| compound | space group | system | theory | remark | result | observed |
|---|---|---|---|---|---|---|
| tetragonal K2BiNi2V3O12 | I41/acd, #142 | - | r2SCAN+U | - | magnetic moment 0.00 μB/atom | - |
| cubic cesium hexaiodotellurate | Fm-3m, #225 | - | HSE06 with spin-orbit coupling where it matters, averaged at 300 K, over all directions | - | mean hole mass in HSE06 1.55 mₑ | - |
| orthorhombic TlPbZrTaO6 | Pmn21, #31 | - | HSE | - | calculated band gap 3.38 eV | - |
| hexagonal Sr2AuGe3 | P6/mmm, #191 | - | r²SCAN | - | magnetic moment 0.00 μB/atom | - |
| trigonal Ta4C3S2 | P3m1, #156 | - | r²SCAN | the magnetic order is undecided | magnetic moment 0.03 μB/atom | - |
| monoclinic CsInSb4 | C2, #5 | temperature: 600, bands: hse06, carriers: electrons, doping: 19 | strained cells' stresses (r2SCAN+rVV10) | - | longitudinal modulus, as AMSET was given it 30 GPa | - |
| triclinic Na2CuTiO4 | P-1, #2 | - | r2SCAN+U | - | lowest optical vibration at Γ 127 cm⁻¹ | - |
| orthorhombic TlBa2BiTi4O12 | Amm2, #38 | - | r²SCAN | - | density 6.55 g/cm³; energy above competing phases 27 meV/atom; cohesive energy 5.98 eV/atom | - |
| trigonal Lu3B3N | P-3m1, #164 | spin-orbit: if heavy | the Boltzmann equation for a metal (on r2SCAN's electron-phonon coupling, with PBEsol's spin-orbit correction) | - | phonon-limited resistivity at 300 K in r2SCAN, with any correction for spin-orbit coupling 22.19 μΩ cm; phonon-limited resistivity at 300 K along the best direction in r2SCAN, with any correction for spin-orbit coupling 16.08 μΩ cm; ratio of the highest to the lowest resistivity by direction in r2SCAN, with any correction for spin-orbit coupling 5.74; mean free path of electrons at 300 K in r2SCAN, with any correction for spin-orbit coupling 9.4 nm; Drude lifetime of the electrons at 300 K 16.1 fs; resistivity at 300 K of a square wire 8 nm wide in r2SCAN, with any correction for spin-orbit coupling 29.0 μΩ cm | - |
| monoclinic Ni9O14 | C2/m, #12 | - | r2SCAN+U | - | shear modulus 63 GPa; Young's modulus 153 GPa | - |
| Ba3Bi4O12 | Im-3m | - | r2SCAN, from the optical spectrum | - | plasma energy of the free electrons 3.12 eV | - |
| titania-II | Pbcn, #60 | - | HSE | - | calculated band gap 4.24 eV | TiO2 (Pbcn): optical gap 3.18 eV (nanostructure, roughly, taken as an indirect gap, at an unstated temperature, by EELS and diffuse reflectance, on a nanocrystalline powder) |
| Au2InGaTe4 | I-4 | - | r2SCAN's bands fitted to HSE06's (with spin-orbit coupling) | - | band gap of the bands used, in HSE06 with spin-orbit coupling 1.47 eV | - |
| tetragonal Fe3Rh2Ir3 | P4/mmm, #123 | j: 1.0, double counting: fixed, bands: r2scan, kelvin: 600 | r2SCAN+DMFT at 600 K with J = 1 eV and a fixed double counting | - | resistivity's change with a tenth of the assumed scattering rate 30 %; paramagnet's power factor at 600 K by DMFT 0.0 μW/(cm K²); paramagnet's electronic thermal conductivity at 600 K by DMFT 42.7 W/(m K) | - |
| orthorhombic KNaLiP7 | Pbca, #61 | - | HSE | - | calculated band gap 2.83 eV | - |
| wurtzite aluminium phosphide | P63mc, #186 | - | G0W0@r2SCAN | - | calculated least direct gap by G0W0 with spin-orbit coupling 3.61 eV; calculated excess of the least direct gap over the band gap by G0W0 with spin-orbit coupling 0.58 eV | - |
| orthorhombic MgZnGe2As4 | P2221, #17 | - | HSE | - | calculated band gap 1.24 eV | - |
| monoclinic SrCaIn4Sb2As2(110) slab | P21/m, #11 | - | r2SCAN+rVV10 | - | work function 3.61 eV | - |
| orthorhombic NaRaH3 | Imma, #74 | - | r²SCAN | - | volume 16.5 Å³/atom | - |
| huntite-type yttrium gallium borate | - | - | r2SCAN+rVV10 | - | shear modulus 70 GPa; Young's modulus 187 GPa | - |
| orthorhombic CsRbHfWO3(BO3)2 | Pna21, #33 | - | r²SCAN | - | bulk modulus 144 GPa | - |
| WTe3O9 | R-3 | - | r2SCAN+rVV10 | - | formation energy -1.50 eV/atom | - |
| orthorhombic SrFe2O4 | Pnma, #62 | - | HSE06, on the structure from r2SCAN+U | - | electronic permittivity 5.09 | - |
| monoclinic Be2Sn2AsP3 | C2, #5 | - | derived from AMSET without the carriers' screening of phonons (r2SCAN's bands fitted to HSE06's, with spin-orbit coupling), and from the phonons' Boltzmann equation (r2SCAN) | - | peak figure of merit with holes at 300 K for the calculated lattice 0.02 | - |
| rhombohedral Y8AuP3S4 | R-3m, #166 | - | r²SCAN | - | formation energy -1.97 eV/atom | - |
| Ge2Si | P-62m | - | HSE | - | calculated least direct gap 0.83 eV; calculated band gap with spin-orbit coupling 0.66 eV; density 4.39 g/cm³; energy above competing phases 25 meV/atom | - |
| rhombohedral PdSi12As6 | R-3, #148 | temperature: 300 | r²SCAN | - | lattice thermal conductivity in its best direction at 300 K by the Boltzmann equation in r2SCAN 3.52 W/(m K); mean lattice thermal conductivity with one isotope of each element at 300 K by the Boltzmann equation in r2SCAN 2.54 W/(m K); share of the heat-carrying phonons' scattering that is by four-phonon collisions at 300 K by the Boltzmann equation in r2SCAN 18.9 %; free path beyond which half of the heat is carried at 300 K by the Boltzmann equation in r2SCAN 8.9 nm; lattice thermal conductivity along a at 300 K by the Boltzmann equation in r2SCAN 3.52 W/(m K); lattice thermal conductivity along b at 300 K by the Boltzmann equation in r2SCAN 3.52 W/(m K) | - |
| orthorhombic NaLaPt2O6 | Pmn21, #31 | - | r²SCAN | - | volume 12.1 Å³/atom | - |
| LaGe3Sb3Se9S3 | R3c | - | r²SCAN | - | bulk modulus 30 GPa | - |
| orthorhombic ordered AsTe0.5S0.5 | Imm2, #44 | - | r2SCAN+rVV10 | - | magnetic moment 0.00 μB/atom | - |
| AlGe2S4 | Fd-3m | - | r2SCAN+rVV10 | - | shear modulus 19 GPa; Young's modulus 52 GPa | - |
| orthorhombic ordered Cd0.5Zn0.5S(100) slab | Pna21, #33 | - | r2SCAN+rVV10 | - | surface energy 0.58 J/m2 | - |